Calculated properties

formula; symmetry; system; method; remark; result; expt.
GaN; -; -; GW (G0W0 from PBEsol); -; theoretical E_gap 3.16 eV; band gap = 3.4 eV (bulk)
c-BN; -; +2% biaxial strain parallel to (001); HSE06@PBE; -; theoretical E_gap 5.32 eV; unstrained BN (zincblende, F-43m): band gap = 6.4 eV (300 K, indirect)
TaTiC₂; R3̄m; -; DFT (r2SCAN); -; "average DOS within approximately ±0.2 eV of the Fermi level 0.284 states/eV per atom; mean carrier speed at the Fermi energy 7.136 10⁵ m/s; polarization-averaged intraband plasma energy 6.330 eV; basal-plane Drude plasma energy ħω_p 6.276 eV; bare c-axis plasma frequency ωp,c 6.436 eV; ρ0λ averaged over transport directions 9.522 10⁻¹⁶ Ω m²"; -
AgCuTi2; P3m1; on the lattice of AgCuAl2; WC; -; theoretical E_gap 0.00 eV; -
Pb2SSe; P3m1; -; DFT (PBEsol); -; elastic modulus C44 11.89 GPa; -
hcp Cd; -; -0.75% biaxial strain parallel to (101̄0); RPBE+D3; -; atomic volume 23.3 Å³ per atom; unstrained Cd (P63/mmc): volume = 21.59 Å³/atom (diffraction)
δ-Al3Ni2; P-3m1; -; PET-OMAD-S (machine-learned potential); -; atomic volume 13.5 Å³ per atom; -
WNbSi₄; P4/mmm; -; DFT (PBEsol); -; compression modulus 207 GPa; -
TaP; I41md; -; DFT (PBEsol); without LO-TO splitting; maximum zone-center phonon frequency (no LO-TO splitting) 409 1/cm; highest zone-centre phonon = 410.9 cm⁻¹ (non-centrosymmetric body-centred tetragonal (NbAs type), single crystal, 300 K, polarized micro-Raman)
wurtzite BP; -; -; PET-OMat-S+D3(BJ) (machine-learned potential); -; atomic volume 11.4 Å³ per atom; BP (F-43m): volume = 11.77 Å³/atom (diffraction)
cubic BAs; -; +2% biaxial strain parallel to (001); PBE+D4; -; "harmonic mean of the directional hole effective masses 0.223 m₀; E_strained − E_unstrained 10.08 meV per atom; mean biaxial stress (tension positive) 5.747 GPa"; -
Li2PdSb; F-43m; -; DFT (PBEsol); -; "crystallographic density Dx 6.445 g/cm³; average nearest-neighbor distance 2.726 Å; a 6.295 Å; avg. NN distance at the Sb site (8 neighbors) 2.726 Å"; -
tetragonal TiH₂; -; pressure: 12 GPa; DFT (LDA); -; Debye temperature (elastic) 551.4 K; -
GaAg₂Au; P6̄m2; -; DFT (LDA); doubtful; "average DOS within approximately ±0.2 eV of the Fermi level 0.309 states/eV per atom; mean carrier speed at the Fermi energy 8.362 10⁵ m/s"; -
Ru2CuNi; P3m1; -; DFT (PBEsol); -; Debye temperature (elastic) 445.9 K; -
rock-salt BaSe; Fm3̄m; pressure: 6 GPa; DFT (PBEsol); without LO-TO splitting; maximum zone-center phonon frequency (no LO-TO splitting) 134 1/cm; BaSe (Fm-3m) at ambient pressure: highest zone-centre phonon = 100 cm⁻¹ (infrared reflection TO mode)
rock-salt SrO; -; -; DFT (PBE); -; theoretical E_gap 3.33 eV; band gap = 5.7 eV
rock-salt KBr; Fm3̄m; -; DFT (PBE); -; atomic volume 37.6 Å³ per atom; volume = 35.69 Å³/atom (diffraction)
ZnCd₂S₃; I4̄m2; -; HSE06@PBE; -; theoretical minimum direct band gap 2.313 eV; -
ZnMgTe₂; R3m; -; LAK; -; atomic volume 32.4 Å³ per atom; -
CdMgTe₂; P3m1; -; DFT (LDA); -; atomic volume 32.5 Å³ per atom; -
NbTa₃C₄; Pm3̄m; -; DFT (PBEsol); -; atomic volume 11.0 Å³ per atom; -
hcp Sc; -; -; DFT (PBEsol); -; "ab-plane electron-phonon resistivity at 300 K 62.59 μΩ·cm; phonon contribution to the c-axis resistivity at 300 K 24.56 μΩ·cm; dimensionless electron–phonon coupling λel-ph 0.501; average distance an electron travels between collisions at 300 K 2.281 nm"; resistivity = 70.9 μΩ cm (in the basal plane, 295 K, handbook value), resistivity = 30 μΩ cm (hcp, along c, 298 K)
La₄P₃Te; Pm3̄m; -; PET-OMAD-S (machine-learned potential); -; "Hill-averaged shear modulus GH 20.11 GPa; E_VRH 55.63 GPa; ω_max(Γ) of the simulation cell 193.0 1/cm; alloy formation enthalpy from the Fm3̄m parent compounds LaTe and LaP 21.22 meV per atom; VRH Poisson's ratio 0.383; longitudinal wave speed cL in a polycrystal 4.331 km/s"; -